| compound | space group | case | experiment | theory | remark | result |
|---|---|---|---|---|---|---|
| ordered Sn0.5Ge0.5Se2 | #11 | ultrathin sheet, 2-layer | - | r²SCAN+D3(BJ) | - | cleavage energy 0.31 J/m² |
| Nb3Te4 | #176 | tin-on-niobium substitution (Sn_Nb), 1/12 substitution | - | r²SCAN+SOC | - | density of states within about 0.4 eV of the Fermi level 0.422 states/eV per atom |
| Ba2SrPt7B2 | #12 | neutral boron self-interstitial (B_i), 36-atom supercell, elemental reference states | - | r²SCAN+rVV10 | doubtful: it includes the strain energy of another functional's geometry | defect formation energy 0.93 eV |
| Ca3PdNi(010) surface | #11 | t_film = 6.2 Å | - | DFT-PBEsol | - | calculated band gap 0.00 eV |
| Y2Fe2CSi2 | C2/m | Ga substituting for Si, 1 in 8 | - | DFT-r2SCAN | - | density of states within about 0.4 eV of the Fermi level 0.430 states/eV per atom |
| D0a NbNi3 | - | - | volume = 12.44 Å³/atom (diffraction) | DFT-r2SCAN | - | volume 12.0 Å³ per atom |
| TiCu3(100) surface | #59 | t_film = 6.4 Å | - | DFT-r2SCAN | - | density of states within about 0.2 eV of the Fermi level 0.970 states/eV per atom |
| CsYCdBr6(11-20) surface | #149 | t_film = 14.3 Å | - | DFT-PBEsol | - | electron affinity 3.69 eV |
| H2VSeO5 | #2 | antimony-on-selenium substitution (Sb_Se), 1/4 substitution | - | rVV10 | - | lattice constant a 5.848 Å; lattice constant b 6.196 Å; lattice constant c 6.383 Å; mean distance from the doped site to its 3 nearest neighbours 2.048 Å; change in volume per atom 0.797 % |
| K2PuCl6(001) surface | #12 | t_film = 12.0 Å | - | LDA+U | doubtful: the cells may differ in a second way, such as a distortion that only some of them made, so their differences needn't come from the stated change | ionization potential 7.32 eV |
| Zr2Co2Cu | P4/mbm | - | - | DFT-PBEsol | - | volume 15.0 Å³ per atom |
| Ta3V3Si2 | #155 | - | - | DFT (LDA) | - | density of states within about 0.4 eV of the Fermi level 1.131 states/eV per atom |
| Zr4NbC4 | #87 | hafnium-on-zirconium substitution (Hf_Zr), 1/16 substitution | - | DFT-HSE06 | - | substitution energy -0.03 eV |
| TaNb2MoGe8 | #6 | aluminum-on-germanium substitution (Al_Ge) (site 1 of 8), 1/16 substitution | - | DFT-r2SCAN | - | density of states within about 0.4 eV of the Fermi level 0.493 states/eV per atom |
| RhAl3(0001) surface | #194 | t_film = 15.5 Å | - | rev-vdW-DF2 | - | work function 4.02 eV |
| ordered IrRhZnAl0.25In0.75 | #215 | - | - | DFT-PBEsol | doubtful | density of states within about 0.4 eV of the Fermi level 0.348 states/eV per atom |